- Nb2Co2GaBi intermetallic [I-42d]: r²SCAN cell parameter a 5.888 Å, c-axis lattice parameter 11.72 Å
- BaYb2NiO5 (barium ytterbium nickel oxide) [Immm]: HSE06 (remark: doubtful: the pseudopotential, basis or grid may have caused an error) cell parameter a 3.729 Å, b 5.658 Å, c-axis lattice parameter 11.13 Å, density 8.799 g/cc, mean nearest-neighbour distance 2.177 Å, average distance between Yb and its 7 nearest neighbours 2.304 Å; vs observed: a = 3.745, b = 5.707, c = 11.04 Å (diffraction, on the paper's own axes)
- rubidium indium molybdate (RbInMo2O8) [P-3m1], S_O (1-fold site), on 1 of 24 sublattice sites: r²SCAN cell parameter a 5.866 Å, c-axis lattice parameter 7.625 Å, mean dopant–nearest-neighbour distance 2.179 Å, relative change in volume per atom 0.739 %
- CaZrMn4Si4 (calcium zirconium manganese silicide) [P4/mmm]: PBEsol cell parameter a 3.777 Å, c-axis lattice parameter 10.31 Å
- L12 TaCo3 [Pm-3m], Al substituting for Ta, 1 in 8: r²SCAN cell parameter a 3.589 Å, avg. dopant–NN distance (12 neighbors) 2.515 Å, relative change in volume per atom -0.934 %
- Sc3In5 intermetallic [Cmmm]: r²SCAN cell parameter a 8.893 Å, b 8.980 Å, c-axis lattice parameter 4.511 Å
- Zr5CuSb3 (zirconium copper antimonide) [P63/mcm], Au_Cu, on 1 of 4 sublattice sites: r²SCAN cell parameter a 8.641 Å, c-axis lattice parameter 5.837 Å, avg. dopant–NN distance (8 neighbors) 2.814 Å, relative change in volume per atom 0.940 %
- double perovskite NaLaFeWO6, Zr_La, on 1 of 4 sublattice sites: r²SCAN cell parameter a 5.438 Å, b 5.524 Å, c-axis lattice parameter 7.915 Å, avg. dopant–NN distance (8 neighbors) 2.322 Å, relative change in volume per atom -1.629 %
- Ti8C5 (titanium carbide) [R-3m], Zr_Ti (4-fold site), 12.5% Zr-doped: r²SCAN cell parameter a 6.212 Å, c-axis lattice parameter 15.11 Å, avg. dopant–NN distance (4 neighbors) 2.272 Å, relative change in volume per atom 4.054 %
- Sc4AsS2 [P21/m]: r²SCAN cell parameter a 3.693 Å, b 12.15 Å, c-axis lattice parameter 6.266 Å
- Y2RhNiAl intermetallic, (100) film, film thickness ~8 Å, plane indexed on the ordered lattice: PBEsol cell parameter a 5.500 Å, b 8.325 Å, mean nearest-neighbour distance 2.570 Å, thickness between the outermost atoms 6.267 Å
- Sc2Ir5B2Si [P4/mbm]: r²SCAN cell parameter a 9.190 Å, c-axis lattice parameter 3.106 Å; vs observed: a = 9.227, c = 3.069 Å (X-ray diffraction)